Simulation summary

At the r2SCAN+U level, tetragonal CrMgLiF6 (space group P4_2nm) (remark: the magnetic order is undecided) shows a magnetic moment of 0.33 μB per atom. At the r2SCAN meta-GGA level, α-YSF (space group P4/nmm) shows a bulk modulus of 114 GPa. At the r2SCAN+rVV10 level, orthorhombic AsCl3 (space group P2_12_12_1) shows a magnetic moment of 0.00 μB per atom. According to r2SCAN meta-GGA, orthorhombic Fe4Ba4O11 (space group Amm2) has a density of 5.90 g/cm³ and a cohesive energy of 5.35 eV/atom. At the r2SCAN meta-GGA level, trigonal CrScS2 (space group P-3m1) shows a mean voltage with Li down to 0.05 V of 0.67 V, a capacity for Li down to 0.05 V of 666 mAh/g and a change of volume with Li down to 0.05 V of 86 %. At the r2SCAN+rVV10 level, trigonal MnMgBiRbO6 (space group P312) shows a largest atomic moment of 2.54 μB, a magnetisation of 0.00 T and a lead of parallel spins over the best other order of -21 meV per magnetic atom. At the r2SCAN meta-GGA level, orthorhombic Re4B3 (space group Pnma) shows a formation energy of -0.01 eV per atom. At the r2SCAN+rVV10 level, monoclinic InY2NaS4 (space group P2/m) shows a density of 3.81 g/cm³, an energy above competing phases of 61 meV/atom and a cohesive energy of 4.96 eV/atom. According to r2SCAN meta-GGA, hexagonal Be2Zr (space group P6/mmm) has a shear modulus of 100 GPa and a Young's modulus of 237 GPa. At the r2SCAN meta-GGA level, orthorhombic Al5Ni2Ce (space group Immm) (remark: the magnetic order is undecided) shows a size of the spin polarisation at Fermi level of 0.0 %. At the r2SCAN+U level, Rb2KFeF6 (space group Fm-3m) shows a volume of 17.5 Å³ per atom. Measurements on Rb2KFeF6 (Fm-3m) find a volume of 17.44 Å³/atom (293 K, diffraction). At the r2SCAN meta-GGA level, cubic MnCo2O4 (space group Fd-3m) shows a largest atomic moment of 3.79 μB, a magnetisation of 0.00 T and a lead of parallel spins over the best other order of -20 meV per magnetic atom. As measured, it has a saturation moment per atom of 0.0057 μB (spinel). According to r2SCAN+rVV10, monoclinic PbGeTe2 (space group Cm) has a formation energy of -0.24 eV per atom. According to r2SCAN meta-GGA, tetragonal AgNaSe (space group P4/nmm) has a formation energy of -0.67 eV per atom. According to rev-vdW-DF2, rhombohedral SbSeI (space group R-3m) has a volume of 33.3 Å³ per atom. When SbSeI (Pnma) is measured, the volume is 31.15 Å³/atom (diffraction). At the DFT (PBE) level, cubic In4ZrY3 (space group Im-3m) shows a formation energy of -0.39 eV per atom. At the r2SCAN+U level, orthorhombic CoLa4LiO8 (space group Cmmm) shows a magnetic moment of 0.00 μB per atom. At the r2SCAN+D4 level, rhombohedral GeTe (space group R-3m) shows a formation energy of -0.06 eV per atom. Experimentally, GeTe (R3m) has a formation enthalpy of -33.5 kJ/mol, or -0.174 eV/atom. At the r2SCANh level, Li5CuSe3 (space group Imm2) shows a volume of 17.2 Å³ per atom. At the r2SCAN meta-GGA level, hexagonal Fe3GeTe (space group P-6m2) shows a density of 7.61 g/cm³, an energy above competing phases of 153 meV/atom, a cohesive energy of 3.97 eV/atom and a states at Fermi level of 0.48 per eV per atom. According to G₀W₀@r2SCAN, Os2SbAsTe2 (space group P-1) (start: r²SCAN) has a least direct gap by G0W0 from r2SCAN of 1.45 eV and an excess of the least direct gap over the band gap by G0W0 from r2SCAN of 0.18 eV. According to r2SCAN meta-GGA, BaYMn4P4 (space group P4/mmm) has a volume of 18.4 Å³ per atom. At the DFT (PBE) level, tetragonal W8VZr (space group P4/n) shows a formation energy of 0.01 eV per atom. According to HSE06 hybrid DFT, KPtAs (space group P213) has a computed band gap of 0.00 eV.